| Formula | Symmetry | Case | Method | Remark | Result | experiment |
|---|---|---|---|---|---|---|
| G-phase Ta6Fe16Si7 | Fm-3m, no. 225 | - | DFT (PBE) | - | lattice constant a 11.19 Å | - |
| Sc4SiOCl4 | - | 2D slab | DFT (PBE) | doubtful | work function 4.32 eV | - |
| Ti4SSe7 | P3m1 | - | rev-vdW-DF2 | - | formation energy -1.06 eV per atom | - |
| tetragonal AgSi2 | I4/mcm, no. 140 | on the lattice of CuSi2 | DFT (PBE) | - | density of states within about 0.2 eV of the Fermi level 0.420 states/eV per atom | - |
| monoclinic NaP2BiSe6 | P2_1, no. 4 | +1% biaxial strain in the (001) plane | revPBE+D3(BJ) | - | hole mass (harmonic mean over directions) 1.301 m_e | - |
| tetragonal titanium orthosilicate (TiSiO4) | I-4, no. 82 | - | MACE-MPA-0+D3(BJ) (machine-learned potential) | - | volume 17.8 Å³ per atom | - |
| cubic SiGa | Fm-3m, no. 225 | - | r2SCAN meta-GGA | - | density 4.636 g/cm³; mean distance to the nearest neighbour 2.597 Å; lattice constant a 5.194 Å; shortest distance from Ga to another atom 2.597 Å | - |
| tetragonal AuSn2 | I4/mmm, no. 139 | -3.6% biaxial strain in the (001) plane, other dimensions held | DFT (PBEsol) | - | density of states within about 0.2 eV of the Fermi level 0.323 states/eV per atom; mean Fermi velocity 10.38 10⁵ m/s; energy relative to the unstrained cell 31.91 meV/atom; mean in-plane stress, positive in tension -6.676 GPa | - |
| cubic Zn3GaN | Pm-3m, no. 221 | - | AM05 | - | formation energy 0.27 eV per atom | - |
| C | Fd-3m | - | DFT-LDA | - | bulk modulus 466 GPa | bulk modulus = 441.8 GPa (diamond, single crystal, ultrasonic measurement) |
| monoclinic In4Ga2Sb3As3 | Cm, no. 8 | - | PET-OMAD-S (machine-learned potential) | - | lowest optical phonon at the zone centre (negative if imaginary) 35.39 cm⁻¹ | - |
| cubic Sr2MgIrO6 | Fm-3m, no. 225 | - | DFT (PBE) | - | lattice constant a 7.955 Å; density 6.434 g/cm³; mean distance to the nearest neighbour 2.126 Å; shortest distance from Sr to its first shell of neighbours 2.813 Å; longest distance from Sr to its first shell of neighbours 2.813 Å | - |